{"compound": "CrIr2Zn", "space_group": "Cmmm", "method": "LDA (VWN)", "computed electronic band gap [eV]": 0.00}
{"compound": "Ge2SiN4", "space_group": "Imma", "system": "(001) plane strained biaxially by -1.5%", "method": "optB88-vdW", "computed electronic band gap [eV]": 2.42}
{"compound": "MgCdS2", "space_group": "P4/mmm", "method": "HSE", "computed electronic band gap [eV]": 1.23}
{"compound": "TiZrNi", "space_group": "I4mm", "method": "HSE", "computed electronic band gap [eV]": 0.00}
{"compound": "ScCuHfS4", "space_group": "Imma", "method": "PBE0+SOC", "computed electronic band gap [eV]": 1.55}
{"compound": "MnFeCoSn", "space_group": "Pmmm", "method": "HSE", "remark": "doubtful: it relaxed to a cell whose proportions differ from the given one's by over 8%", "computed electronic band gap [eV]": 0.00}
{"compound": "RbNaMgO2", "space_group": "C2/c", "method": "GGA-PBEsol", "computed electronic band gap [eV]": 2.69}
{"compound": "KMg3ZnPAs2", "space_group": "Pmm2", "method": "SCAN0", "computed electronic band gap [eV]": 2.60}
{"compound": "Sc3MgO", "space_group": "Pm-3m", "system": "on the lattice of Sc3ZnO", "method": "GGA-PBEsol", "computed electronic band gap [eV]": 0.00}
{"compound": "HfCuNiAl", "space_group": "F-43m", "method": "HSE", "computed electronic band gap [eV]": 0.00}
{"compound": "CaCdPH", "space_group": "R-3m", "system": "at the lattice parameters of CaZnPH", "method": "HSE", "computed electronic band gap [eV]": 1.11}
{"compound": "LuTiNO2", "space_group": "I212121", "system": "at the lattice parameters of LaTiNO2", "method": "HSE", "computed electronic band gap [eV]": 2.46}
{"compound": "CaSn2Te3", "space_group": "Immm", "system": "on the lattice of CaPb2Te3", "method": "GGA-PBEsol", "computed electronic band gap [eV]": 0.63}
{"compound": "Mg3Cd", "space_group": "Pm-3m", "method": "WC", "computed electronic band gap [eV]": 0.00}
{"compound": "In2TeSeH2", "space_group": "P-6m2", "method": "r²SCAN", "computed electronic band gap [eV]": 0.00}
{"compound": "MgCu2SiS4", "space_group": "I-42m", "system": "(001) plane strained biaxially by +0.75%", "method": "HSE", "computed electronic band gap [eV]": 2.94, "measured": "unstrained MgCu2SiS4 (Pmn21): band gap = 3.2 eV (powder, UV/Vis/NIR diffuse reflectance)"}
{"compound": "NiPd4Al5", "space_group": "P4/mmm", "method": "HSE", "computed electronic band gap [eV]": 0.00}
{"compound": "NaRhTe2", "space_group": "P-3m1", "method": "r²SCAN", "computed electronic band gap [eV]": 0.46}
{"compound": "NiPtSb2", "space_group": "P-3m1", "method": "HSE", "computed electronic band gap [eV]": 0.00}
{"compound": "PbSi2CGe2", "space_group": "Imm2", "method": "GGA-PBEsol", "computed electronic band gap [eV]": 0.00}
{"compound": "Co4Hf3V", "space_group": "Im-3m", "method": "TPSS", "computed electronic band gap [eV]": 0.00}
{"compound": "NaIn2GaI4", "space_group": "P2/m", "method": "Hartree-Fock", "computed electronic band gap [eV]": 6.46}
{"compound": "ZrPtSe2Te2", "space_group": "P3m1", "system": "+1.5% [11-20] uniaxial strain, lateral dimensions fixed", "method": "r²SCAN", "computed electronic band gap [eV]": 0.00}
{"compound": "Ga3AlPSb3", "space_group": "Cm", "system": "(010) plane strained biaxially by +1%", "method": "B1WC", "computed electronic band gap [eV]": 0.71}
{"compound": "LaRhH6", "space_group": "R-3m", "method": "HSE", "computed electronic band gap [eV]": 2.68}
{"compound": "CoNiIr4", "space_group": "P4/mmm", "method": "PBEsol+DMFT", "computed electronic band gap [eV]": 0.00}
{"compound": "CaTi2Ir2", "space_group": "I4/mmm", "system": "pressurized to 7.5 GPa", "method": "r²SCAN+SOC", "computed electronic band gap [eV]": 0.00}
{"compound": "LiBaOH", "space_group": "P4/nmm", "method": "sX-LDA", "computed electronic band gap [eV]": 2.83}
{"compound": "LaInF6", "space_group": "Fm-3m", "method": "DSH+SOC", "computed electronic band gap [eV]": 12.21}
{"compound": "cubic germanium telluride", "space_group": "Fm-3m", "method": "GGA-PBEsol", "computed electronic band gap [eV]": 0.17, "measured": "GeTe (distorted rock salt, R3m): band gap = 0.6 eV"}
{"compound": "VMoPtNi", "space_group": "Pmmm", "method": "DFT-LDA", "computed electronic band gap [eV]": 0.00}
{"compound": "Mg2CdO3", "space_group": "Immm", "method": "SCAN+rVV10", "computed electronic band gap [eV]": 2.34}